Simulation summary

- Sr2PbO4-type cadmium stannate: PET-OMAD-S (machine-learned potential) atomic volume 12.7 Å³/atom; vs measured: volume = 12.51 Å³/atom (diffraction)
- MoSSe (P-3m1, No. 164), atomically thin sheet, number of layers: 3: HSE06@PBE (remark: doubtful) E_vac − E_CBM 3.52 eV
- In2SeS (R3m, No. 160), atomically thin sheet, number of layers: 4: rev-vdW-DF2 (remark: doubtful) ionization potential 5.69 eV
- 1T-hafnium disulfide, atomically thin sheet, thickness 1 layer: PBE0@PBE theoretical direct band gap 3.822 eV
- Ta2NbGe4Si2, (001) thin film, thickness: approx. 13 Å, indexing: ordered cell: DFT (LDA) DOS within ~0.2 eV of E_F 0.682 states/eV per atom
- zincite (zinc oxide), (11-20) slab, 6.6 Å thick layer: DFT-PBE surface energy 0.88 J/m²
- LaYAl6 (P-6m2, No. 187): DFT-PBEsol DOS within ~0.2 eV of E_F 0.335 states/eV per atom
- scandium tantalate (001) surface (C2/m, No. 12), 13.0 Å thick layer: DFT-PBEsol ionization potential 6.75 eV